InGaPSb (P3m1, trigonal), (0001) plane strained biaxially by -2.4% by MACE-MPA-0+D3(BJ) (machine-learned potential) => volume 26.3 Å³/atom
Mn₃Ru₃AsP₂ (P-62m, hexagonal) by PBE => formation energy -0.36 eV/atom
LiVF₃ (R-3, rhombohedral), (0001) plane strained biaxially by -0.5% by PBEsol => magnetic moment 0.00 μB/atom
K₅AuAs₂ (P6₃/mmc, hexagonal), (10-10) plane strained biaxially by +0.8% by PBEsol => volume 34.0 Å³/atom [expt.: unstrained K5AuAs2 (P63/mmc): volume = 34.15 Å³/atom (diffraction)]
AgCu₂Sb (F-43m, cubic) by PET-MAD-S 1.6 (machine-learned potential) (remark: without LO-TO splitting) => highest zone-center phonon 125 cm-1
Y₂Sc₂AlInP₆ (P2/m, monoclinic) by PBEsol => volume 19.6 Å³/atom
AgNCO (R3m, rhombohedral), lattice parameters set to NaNCO values by PBEsol => hole mass (harmonic mean over directions) 1.148 m_e
NbTaB₂ (P4/mmm, tetragonal) by PBE => volume 12.2 Å³/atom
Li₆AsO₅Cl (F-43m, cubic) by SevenNet-l3i5 (machine-learned potential) => lowest optical phonon at the zone centre (negative if imaginary) -111.8 cm⁻¹
GaB₅P₆ (Cm, monoclinic), (001) plane strained biaxially by +0.75% by PBE => volume 13.2 Å³/atom
cubic AlSb by LDA => formation energy -0.15 eV/atom [expt.: formation enthalpy = -50.4 kJ/mol]
CuAgBr₂ (R3m, rhombohedral), uniaxial strain ∥ [0001]: -1% by PET-OMat-S (machine-learned potential) => energy relative to the unstrained cell 0.274 meV/atom, uniaxial stress, positive in tension -0.335 GPa
PtAgCu3 (R3m) by LDA => volume 13.0 Å³/atom
CdZn₃SO₃ (Pm, monoclinic), (001) plane strained biaxially by +0.75% by PET-OMat-S (machine-learned potential) => energy relative to the unstrained cell 0.430 meV/atom, mean in-plane stress, positive in tension 0.602 GPa
HfN (P-6m2, hexagonal) by PET-OMAD-S (machine-learned potential) => energy relative to the rocksalt structure 343.6 meV/atom
BaAlBO₃F₂ (P-62c, hexagonal) by PBEsol => elastic constant C33 95.40 GPa, elastic constant C44 40.92 GPa